DFT results

InAl2P2Sb (I-4m2), at 8 GPa | PBEsol+D3 | theoretical band gap E_g 0.73 eV
AlCo₂Mn (Fm3̄m, no. 225), +1.6% isotropic strain within the (001) plane | HSE12s | theoretical band gap E_g 0.00 eV
1T-VTe2 (P-3m1), -4.5% biaxial strain in the (0001) plane, other dimensions held | PBEsol+DMFT | theoretical band gap E_g 0.00 eV
In2S2Te (Cc) | DFT-PBEsol | theoretical band gap E_g 1.04 eV
Ga₄NAs₃ (Pmm2, no. 25) | DFT (LDA) | theoretical band gap E_g 0.00 eV
SnPb₅Te₆ (C2/m, no. 12), +1.5% isotropic strain within the (100) plane | DFT-PBEsol | theoretical band gap E_g 0.30 eV
ordered MgS₀.₂₅Te₀.₇₅ (Amm2, no. 38) | HISS | theoretical band gap E_g 2.83 eV
Cs2KRbAu4Se4 (Imm2), +2% uniaxial strain along [100] | DFT (r2SCAN) | theoretical band gap E_g 2.08 eV
BiLi₂SbSe₄ (P2/m, no. 10) | GW (G0W0@HSE06) | theoretical band gap E_g 1.48 eV
Ta₂CN (P3m1, no. 156) | HSE03 | theoretical band gap E_g 0.00 eV
GaBNP (Pmc2₁, no. 26), [100] axis strained by -3.6%, remaining dimensions unchanged | r2SCAN+rVV10 | theoretical band gap E_g 0.59 eV
ScAlO3 (R-3c) | r2SCAN+D3(BJ)-ATM | theoretical band gap E_g 4.52 eV
Cd5S2Te3 (I-4m2) | hybrid DFT (HSE06) | theoretical band gap E_g 1.40 eV
Ga₃RuMn₂ (P4/mmm, no. 123) | r2SCAN+rVV10 | theoretical band gap E_g 0.00 eV
NbWSi (Pmmn, no. 59) | hybrid DFT (HSE06) | theoretical band gap E_g 0.00 eV
Zn₂Pb₃STe₄ (Cm, no. 8) | B1WC | theoretical band gap E_g 1.43 eV
K₂H₆GeO₆ (R3̄, no. 148), lattice fixed to that of K₂H₆PbO₆ | DFT (r2SCAN) | theoretical band gap E_g 4.69 eV
ullmannite-type BiIrS | DFT-PBEsol | theoretical band gap E_g 0.68 eV
LuNa₃Br₆ (R3, no. 146), lattice fixed to that of Na₃LuCl₆ | hybrid DFT (HSE06) | theoretical band gap E_g 5.87 eV
Ti₂Nb₃TaC₃ (P3m1, no. 156) | hybrid DFT (HSE06) | theoretical band gap E_g 0.00 eV
CsBe4P3 (P4/mmm), at 8 GPa | GLLB-SC | theoretical band gap E_g 1.27 eV
AlGeSe (R-3m) | r2SCAN0 | theoretical band gap E_g 2.35 eV
PdY (Cmcm, no. 63), -1.2% uniaxial strain parallel to [010] | TPSS | theoretical band gap E_g 0.00 eV
InPbSnI₇ (Cm, no. 8) | hybrid DFT (HSE06) | theoretical band gap E_g 2.11 eV
orthorhombic bismuth metasilicate (Cmc2₁, no. 36) | WC | theoretical band gap E_g 2.76 eV
Al₂CuTi (Fm3̄m, no. 225) | N12 | theoretical band gap E_g 0.00 eV
β-Ge3N4 (P63/m), -1% biaxial strain in the (10-10) plane | evGW0@r2SCAN | theoretical band gap E_g 4.35 eV
Al₆NP₄As (P3m1, no. 156) | hybrid DFT (HSE06) | theoretical band gap E_g 0.99 eV
Mo₃HfN₄ (Pm3̄m, no. 221) | HISS | theoretical band gap E_g 0.00 eV
WScMg₂S₃O₃ (P1, no. 1) | WC | theoretical band gap E_g 0.00 eV
Al₂GaN₃ (Imm2, no. 44), at p = 5 GPa | hybrid DFT (HSE06) | theoretical band gap E_g 4.53 eV [experimental value: Al2GaN3 (alloy, P63mc): band gap 4.87 eV (film, optical transmittance and reflectance)]
TiCdCu₂S₂Te₂ (Fmm2, no. 42), at p = 2 GPa | HSE12s | theoretical band gap E_g 1.03 eV